DFT results

## PbZn$_3$Se$_3$Te (Pmm2)
PET-OMAD-S (machine-learned potential) results
volume per atom: 27.2 Å3/atom

## CsRbAgSb (Ama2)
vdW-DF3-opt2 results
volume per atom: 38.7 Å3/atom

## thortveitite-type indium disilicate, -2.4% uniaxial deformation along [010]
DFT (r2SCAN) results
volume per atom: 11.9 Å3/atom
lab value: unstrained In2Si2O7 (C2/m): volume 11.89 Å³/atom (300 K, diffraction)

## monoclinic BaBiO3 (C2/m), -1% biaxial strain in the (001) plane
SevenNet-l3i5 (machine-learned potential) results
volume per atom: 17.1 Å3/atom
lab value: unstrained BaBiO3 (C2/m): volume 16.42 Å³/atom (diffraction)

## NaPtPS4 (I4/mcm)
DFT (r2SCAN) results
volume per atom: 23.8 Å3/atom

## LiCuGa$_2$Se$_2$S$_2$ (C2)
SevenNet-0 (machine-learned potential) results
volume per atom: 21.3 Å3/atom

## CsO$_3$I (R3m)
SevenNet-0 (machine-learned potential) results
volume per atom: 21.9 Å3/atom
lab value: volume 20.37 Å³/atom (296 K, diffraction)

## K$_2$Li$_2$TeSe (Pmc2$_1$)
DFT-PBEsol results
volume per atom: 25.7 Å3/atom